Computed values

Calculations on rocksalt InN with DFT-r2SCAN yield a density of 8.470 g/cc, a mean nearest-neighbour distance of 2.329 Å, a lattice constant a of 4.657 Å and an average In-site bond length (6 nearest neighbors) of 2.329 Å. When InN (wurtzite, P63mc) is measured, the density is 6810 kg/m³ (300 K).
Calculations on yttrium indium aluminum nitride (YInAlN$_3$) [I4mm, no. 107] with DFT-PBE (remark: doubtful) yield a conduction-band effective mass of 0.20 m_e.
With AM05, we obtain for ordered Ge$_{0.25}$Si$_{0.75}$ [P$\bar{4}$m2, no. 115] a B$_0$ of 84 GPa.
Calculations on HfZrO4 [P-4m2] (+0.8% uniaxial strain along [110]) with DFT-r2SCAN (remark: doubtful) yield a directionally averaged hole effective mass (harmonic mean) of 1.533 m_e.
Calculations on magnesium scandium aluminum oxide (MgScAlO$_4$) [R3m, no. 160] (biaxially strained by +1% in the (0001) plane) with DFT-PBE yield a computed E$_g$^dir of 4.181 eV.
Calculations on Cs2GeCl6 [Fm-3m] with DFT-r2SCAN yield a density of 3.329 g/cc, a mean nearest-neighbour distance of 2.614 Å, a lattice constant a of 10.32 Å and an average Ge-site bond length (6 nearest neighbors) of 2.316 Å. Measurements on it find a density of 3.45 g/cm³ ((NH4)2PtCl6 type, single crystal) and a = 10.21 Å.
With DFT-r2SCAN, we obtain for a nanosheet of niobium oxide (NbO$_2$) (uniaxial strain of +1.6% parallel to the shortest primitive vector, no Poisson relaxation) (remark: doubtful: the cells may differ in a second way, such as a distortion that only some of them made, so their differences needn't come from the stated change) a density of states within about 0.2 eV of the Fermi energy of 0.612 states/eV per atom, an E$_{strained}$ − E$_{unstrained}$ of 1.752 meV/atom and a uniaxial stress as force per unit width (positive for tension) of 2.861 N/m.
With r2SCAN+D3(BJ), we obtain for VOCl [Pmmn, no. 59] a maximum site-projected spin moment of 1.524 μB. When it is measured, the ordered moment is 1.48 μB (orthorhombic, for V, 4 K).
With RPBE, we obtain for xifengite (Fe$_5$Si$_3$) (biaxially strained by -1% in the (0001) plane) a net magnetization of 1.00 μB per atom. As measured, unstrained Fe5Si3 (D8_8 (Mn5Si3 type), P63/mcm) has a saturation moment per atom of 0.606 μB (0 K).
With PET-OMAD-S (machine-learned potential), we obtain for lutetium lanthanum ruthenium silicide (LuLaRu$_6$Si$_4$) [P6/mmm, no. 191] an average volume per atom of 15.9 Å³/atom.
Calculations on Al$_3$PAs$_2$ [P3m1, no. 156] with GFN1-xTB (tight binding) yield a VRH shear modulus G of 31.06 GPa, a Hill-averaged Young's modulus of 80.93 GPa, a c$_{11}$ of 117.8 GPa, a c$_{12}$ of 47.94 GPa, a c$_{13}$ of 39.49 GPa and a c$_{33}$ of 126.0 GPa.
Calculations on a sheet of CoNiBr4 with WC yield a maximum site-projected spin moment of 2.469 μB.